Simulation summary

Q: What does r²SCAN+rVV10 give for Bi4Mg2Ba3 (C2/m, #12)?
A: The bulk over shear modulus is 1.69, the longitudinal sound speed is 3.00 km/s, the transverse sound speed is 1.72 km/s, the mean sound speed is 1.91 km/s, the Debye temperature is 171 K and the minimum lattice thermal conductivity is 0.32 W/(m K).

In experiments on MnSe (cubic, Fm-3m), the Debye temperature is 360 K.
Task: estimate the r²SCAN result for wurtzite manganese selenide.
Answer: bulk over shear modulus 3.62, longitudinal sound speed 4.01 km/s, transverse sound speed 1.80 km/s, mean sound speed 2.03 km/s, Debye temperature 207 K and minimum lattice thermal conductivity 0.50 W/(m K)

Q: What does r²SCAN give for ZrCuSiAs-type ZnLaAsO (P4/nmm, #129)?
A: The bulk over shear modulus is 1.80, the longitudinal sound speed is 4.51 km/s, the transverse sound speed is 2.55 km/s, the mean sound speed is 2.84 km/s, the Debye temperature is 316 K and the minimum lattice thermal conductivity is 0.75 W/(m K).

Task: estimate the r²SCAN+U result for TlFeS2O8 (R-3, #148).
Answer: bulk over shear modulus 1.28, longitudinal sound speed 3.76 km/s, transverse sound speed 2.33 km/s, mean sound speed 2.57 km/s, Debye temperature 317 K and minimum lattice thermal conductivity 0.81 W/(m K)

When Ru3YSi2 (hexagonal, LaRu3Si2-type distorted kagome, P63/m) is measured, the Debye temperature is 460 K (ceramic, calorimetric, low-temperature specific heat).
Task: estimate the r²SCAN result for Ru3YSi2 (P6/mmm, #191) (remark: metallic, and in good metals electrons carry most of the heat).
Answer: bulk over shear modulus 2.18, longitudinal sound speed 6.36 km/s, transverse sound speed 3.39 km/s, mean sound speed 3.79 km/s, Debye temperature 448 K and minimum lattice thermal conductivity 1.2 W/(m K)

Task: estimate the r²SCAN result for BiNiMg14 (P-6m2, #187) (remark: metallic, and in good metals electrons carry most of the heat).
Answer: bulk over shear modulus 2.40, longitudinal sound speed 4.85 km/s, transverse sound speed 2.51 km/s, mean sound speed 2.81 km/s, Debye temperature 301 K and minimum lattice thermal conductivity 0.71 W/(m K)

Q: What does r²SCAN+U give for MnSrSeO6 (P312, #149)?
A: The bulk over shear modulus is 2.01, the longitudinal sound speed is 6.49 km/s, the transverse sound speed is 3.55 km/s, the mean sound speed is 3.96 km/s, the Debye temperature is 508 K and the minimum lattice thermal conductivity is 1.4 W/(m K).

Q: What does r²SCAN+rVV10 give for Ba2YSe3 (P-3m1) (remark: metallic, and in good metals electrons carry most of the heat)?
A: The bulk over shear modulus is 1.74, the longitudinal sound speed is 4.19 km/s, the transverse sound speed is 2.39 km/s, the mean sound speed is 2.65 km/s, the Debye temperature is 252 K and the minimum lattice thermal conductivity is 0.51 W/(m K).

Task: estimate the r²SCAN result for Cu2CaGeSe4 (I-42m, #121).
Answer: bulk over shear modulus 4.21, longitudinal sound speed 3.83 km/s, transverse sound speed 1.63 km/s, mean sound speed 1.84 km/s, Debye temperature 190 K and minimum lattice thermal conductivity 0.47 W/(m K)

Task: estimate the r²SCAN result for La5Ge2Sb (I4/mcm, #140) (remark: metallic, and in good metals electrons carry most of the heat).
Answer: bulk over shear modulus 1.80, longitudinal sound speed 3.63 km/s, transverse sound speed 2.05 km/s, mean sound speed 2.28 km/s, Debye temperature 216 K and minimum lattice thermal conductivity 0.43 W/(m K)

Task: estimate the r²SCAN result for Sn2NbSc3C2 (P3m1, #156) (remark: metallic, and in good metals electrons carry most of the heat).
Answer: bulk over shear modulus 1.56, longitudinal sound speed 6.05 km/s, transverse sound speed 3.56 km/s, mean sound speed 3.95 km/s, Debye temperature 453 K and minimum lattice thermal conductivity 1.1 W/(m K)

Task: estimate the r²SCAN result for Zr2Ir3Si (R-3m) (remark: metallic, and in good metals electrons carry most of the heat).
Answer: bulk over shear modulus 2.16, longitudinal sound speed 5.39 km/s, transverse sound speed 2.88 km/s, mean sound speed 3.22 km/s, Debye temperature 379 K and minimum lattice thermal conductivity 0.97 W/(m K)

Task: estimate the r²SCAN+rVV10 result for ordered Bi2Se2.5S0.5 (C2/m, #12).
Answer: bulk over shear modulus 1.68, longitudinal sound speed 2.96 km/s, transverse sound speed 1.70 km/s, mean sound speed 1.89 km/s, Debye temperature 182 K and minimum lattice thermal conductivity 0.37 W/(m K)

Task: estimate the r²SCAN result for Ru2O3F3 (R-3, #148).
Answer: bulk over shear modulus 1.45, longitudinal sound speed 5.44 km/s, transverse sound speed 3.26 km/s, mean sound speed 3.61 km/s, Debye temperature 463 K and minimum lattice thermal conductivity 1.2 W/(m K)

Task: estimate the r²SCAN+U result for Fe2GdBaO5 (Pmma, #51).
Answer: bulk over shear modulus 2.26, longitudinal sound speed 5.71 km/s, transverse sound speed 3.01 km/s, mean sound speed 3.37 km/s, Debye temperature 424 K and minimum lattice thermal conductivity 1.2 W/(m K)

Q: What does r²SCAN+rVV10 give for C16H17N (P21, #4)?
A: The bulk over shear modulus is 2.32, the longitudinal sound speed is 3.62 km/s, the transverse sound speed is 1.89 km/s, the mean sound speed is 2.12 km/s, the Debye temperature is 302 K and the minimum lattice thermal conductivity is 0.95 W/(m K).

Task: estimate the r²SCAN+rVV10 result for BiZnSr2As (Cmc21, #36).
Answer: bulk over shear modulus 1.43, longitudinal sound speed 3.59 km/s, transverse sound speed 2.16 km/s, mean sound speed 2.39 km/s, Debye temperature 228 K and minimum lattice thermal conductivity 0.45 W/(m K)

Task: estimate the r²SCAN result for monoclinic CuF2 (P21/c).
Answer: bulk over shear modulus 2.78, longitudinal sound speed 5.05 km/s, transverse sound speed 2.49 km/s, mean sound speed 2.80 km/s, Debye temperature 369 K and minimum lattice thermal conductivity 1.1 W/(m K)

Task: estimate the r²SCAN+rVV10 result for InHg2CuSe4 (Cm, #8).
Answer: bulk over shear modulus 3.28, longitudinal sound speed 3.28 km/s, transverse sound speed 1.52 km/s, mean sound speed 1.72 km/s, Debye temperature 172 K and minimum lattice thermal conductivity 0.40 W/(m K)

Task: estimate the r²SCAN result for Ga5CuRu4 (P4/mmm, #123) (remark: metallic, and in good metals electrons carry most of the heat).
Answer: bulk over shear modulus 2.28, longitudinal sound speed 5.58 km/s, transverse sound speed 2.93 km/s, mean sound speed 3.28 km/s, Debye temperature 411 K and minimum lattice thermal conductivity 1.1 W/(m K)

Task: estimate the r²SCAN result for Sn3Mg4Sr (P4/mmm, #123) (remark: metallic, and in good metals electrons carry most of the heat).
Answer: bulk over shear modulus 1.55, longitudinal sound speed 4.46 km/s, transverse sound speed 2.63 km/s, mean sound speed 2.91 km/s, Debye temperature 288 K and minimum lattice thermal conductivity 0.60 W/(m K)

Q: What does r²SCAN give for laurionite-type strontium hydroxide iodide?
A: The bulk over shear modulus is 2.01, the longitudinal sound speed is 3.17 km/s, the transverse sound speed is 1.74 km/s, the mean sound speed is 1.93 km/s, the Debye temperature is 205 K and the minimum lattice thermal conductivity is 0.47 W/(m K).

Task: estimate the r²SCAN result for Sr13Ca2 (P-1) (remark: metallic, and in good metals electrons carry most of the heat).
Answer: bulk over shear modulus 2.33, longitudinal sound speed 2.80 km/s, transverse sound speed 1.46 km/s, mean sound speed 1.64 km/s, Debye temperature 128 K and minimum lattice thermal conductivity 0.22 W/(m K)

Q: What does r²SCAN give for AuAgSc2 (P4/mmm, #123) (remark: metallic, and in good metals electrons carry most of the heat)?
A: The bulk over shear modulus is 2.64, the longitudinal sound speed is 4.31 km/s, the transverse sound speed is 2.16 km/s, the mean sound speed is 2.42 km/s, the Debye temperature is 268 K and the minimum lattice thermal conductivity is 0.66 W/(m K).

Q: What does r²SCAN give for Al5GaIr6 (Cmmm, #65) (remark: metallic, and in good metals electrons carry most of the heat)?
A: The bulk over shear modulus is 2.21, the longitudinal sound speed is 5.38 km/s, the transverse sound speed is 2.86 km/s, the mean sound speed is 3.19 km/s, the Debye temperature is 399 K and the minimum lattice thermal conductivity is 1.1 W/(m K).

Task: estimate the r²SCAN result for InNi2CoN (P4/mmm, #123) (remark: metallic, and in good metals electrons carry most of the heat).
Answer: bulk over shear modulus 2.87, longitudinal sound speed 5.69 km/s, transverse sound speed 2.78 km/s, mean sound speed 3.12 km/s, Debye temperature 414 K and minimum lattice thermal conductivity 1.2 W/(m K)

Q: What does r²SCAN give for GaPdNi (Pnma, #62) (remark: metallic, and in good metals electrons carry most of the heat)?
A: The bulk over shear modulus is 3.52, the longitudinal sound speed is 4.90 km/s, the transverse sound speed is 2.22 km/s, the mean sound speed is 2.50 km/s, the Debye temperature is 316 K and the minimum lattice thermal conductivity is 0.93 W/(m K).

Task: estimate the r²SCAN result for 6H-TcBaO3 (P63/mmc, #194).
Answer: bulk over shear modulus 1.89, longitudinal sound speed 5.88 km/s, transverse sound speed 3.27 km/s, mean sound speed 3.64 km/s, Debye temperature 455 K and minimum lattice thermal conductivity 1.2 W/(m K)

Task: estimate the r²SCAN result for FeScSi2 (Pbam, #55) (remark: metallic, and in good metals electrons carry most of the heat).
Answer: bulk over shear modulus 1.29, longitudinal sound speed 7.43 km/s, transverse sound speed 4.59 km/s, mean sound speed 5.06 km/s, Debye temperature 622 K and minimum lattice thermal conductivity 1.6 W/(m K)

Q: What does r²SCAN give for Zn2Ge3O8 (C2/m)?
A: The bulk over shear modulus is 3.62, the longitudinal sound speed is 6.32 km/s, the transverse sound speed is 2.84 km/s, the mean sound speed is 3.20 km/s, the Debye temperature is 438 K and the minimum lattice thermal conductivity is 1.4 W/(m K).

When MoO3 (Pnma) is measured, the Debye temperature is 340 K (calorimetric, specific heat).
Task: estimate the r²SCAN result for MoO3 (molybdenum trioxide) (Pm-3m, #221).
Answer: bulk over shear modulus 1.87, longitudinal sound speed 9.51 km/s, transverse sound speed 5.31 km/s, mean sound speed 5.91 km/s, Debye temperature 737 K and minimum lattice thermal conductivity 2.0 W/(m K)

Task: estimate the r²SCAN result for AuPt2RhBa6 (R3, #146) (remark: metallic, and in good metals electrons carry most of the heat).
Answer: bulk over shear modulus 2.51, longitudinal sound speed 2.48 km/s, transverse sound speed 1.27 km/s, mean sound speed 1.42 km/s, Debye temperature 124 K and minimum lattice thermal conductivity 0.24 W/(m K)